Computed values

crystal	symmetry	system	expt.	functional	result
AlTa4C3 MAX phase	-	-	a = 3.11, c = 24.1 Å (α, 413 MAX phase)	revPBE+D3	lattice constant a 3.066 Å; lattice constant c 24.395 Å
distorted-rutile niobium dioxide	#88	-	C33 388 GPa (single crystal, 293 K), C44 94 GPa (low-temperature phase (distorted rutile), at low temperature), C66 57 GPa (low-temperature phase (distorted rutile), at low temperature)	revPBE	elastic constant C33 326 GPa; elastic constant C44 82.7 GPa; elastic constant C66 56.4 GPa
orthorhombic cesium yttrium cadmium selenide (CsYCdSe3)	#63	-	optical gap 2.54 eV (for light along the 11.1 Å axis, at an unstated temperature, by optical absorption, on a single crystal)	revPBE+D3	calculated band gap 2.25 eV
cubic manganese vanadium oxide (MnV2O4)	#227	-	-	revPBE	elastic constant C33 185 GPa; elastic constant C44 41.8 GPa; elastic constant C66 41.8 GPa
orthorhombic rubidium copper zirconium selenide (RbCuZrSe3)	#63	r2SCAN+rVV10 optimized structure	band gap 0.95 eV (diffuse reflectance)	LC-ωPBE	calculated least direct gap 5.35 eV
sulvanite VCu3S4	#215	-	-	rVV10	formation energy -0.60 eV per atom
cubic thorium dioxide	#225	-	a = 5.599 Å (298 K, powder XRD)	BEEF-vdW	lattice constant a 5.640 Å
perovskite potassium zinc fluoride	-	-	C44 38.1 GPa	AM05	elastic constant C33 126 GPa; elastic constant C44 33.2 GPa; elastic constant C66 33.2 GPa